DFT results

Q: What does r2SCAN give for a (1 1 0)-oriented MoRh surface (space group P4/mmm) (11.5-Å-thick slab)?
A: The density of states within about 0.2 eV of the Fermi level is 0.823 states/eV per atom.

Q: What does HSE06 give for a (11-20)-oriented Zr₆InC surface (space group R-3) (4.3-Å-thick slab)?
A: The calculated band gap is 0.00 eV.

Q: What does r2SCAN+SOC give for a (0001)-oriented film of Li (about 15 Å thick, with magnesium in place of the outermost lithium)?
A: The density of states within about 0.2 eV of the Fermi level is 0.487 states/eV per atom.

Task: estimate the r2SCAN result for Ta₂NbC₃ (space group Cmcm).
Answer: energy of formation -0.72 eV per atom

Q: What does PBEsol+DMFT give for a neutral Ni vacancy (site 2 of 3) in ScNi7 (space group P-6m2) (24-atom cell)?
A: The largest lasting moment of a d shell in the paramagnet is 0.255 μB and the largest instantaneous moment of a d shell is 1.045 μB.

Q: What does MS1 give for a neutral magnesium-on-hafnium antisite in Mg₃Hf₂TaN₆ (space group C2/m) (36-atom supercell)?
A: The density of states within about 0.4 eV of the Fermi level is 0.091 states/eV per atom.

Q: What does PBEsol give for a (11-20)-oriented Nb₄NiInC₂ surface (space group P-6m2) (4.7-Å-thick slab) (remark: doubtful)?
A: The density of states within about 0.2 eV of the Fermi level is 0.764 states/eV per atom.

Q: What does HSE06 give for a nanosheet of BiIn₂SbTe₆ (remark: doubtful)?
A: The electron affinity is 4.60 eV.

Task: estimate the rev-vdW-DF2 result for a lutetium atom occupying a ruthenium lattice site in pyrite-type RuO₂ (substitution level 1/8).
Answer: density of states within about 0.4 eV of the Fermi level 0.621 states/eV per atom

Task: estimate the PET-OMat-S (machine-learned potential) result for PtGaSi (space group P4/nmm).
Answer: energy of formation -0.54 eV per atom

Task: estimate the r2SCAN result for Ag substituting for Zn in Sc4Pd2NiZn (space group R-3m) (1 in 4).
Answer: substitution energy 0.26 eV

Task: estimate the TPSS result for a neutral ruthenium-on-aluminum antisite (8-fold site) in RuFe₂Al₃ (space group P4/mmm) (24-atom supercell).
Answer: density of states within about 0.4 eV of the Fermi level 0.829 states/eV per atom, spin polarisation near the Fermi level -40.96 %, net spin moment of the cell 15.02 μB and largest spin moment on one atom 1.812 μB

Q: What does LDA give for ordered Ca₂Pb₃As₃O₁₂Br₀.₅Cl₀.₅ (space group P-3)?
A: The mean electron mass is 1.01 electron masses.

Q: What does LDA give for IrGe (space group Pnma)?
A: The energy of formation is -0.34 eV per atom.
In the lab, it shows a formation enthalpy of -66.21 kJ/mol (direct synthesis calorimetry).

Task: estimate the LDA result for a phosphorus atom occupying a tellurium lattice site (site 3 of 4) in CdHg₅S₂Te₄ (space group P3m1) (substitution level 1/12) (remark: doubtful: it includes the strain energy of another functional's geometry).
Answer: substitution energy 0.73 eV

Task: estimate the DD-r2SCANH result for Br substituting for I (site 3 of 3) in LuSbI6 (space group C2) (1 in 24).
Answer: calculated widest gap near the Fermi level 3.609 eV and calculated gap between filled and empty levels 3.609 eV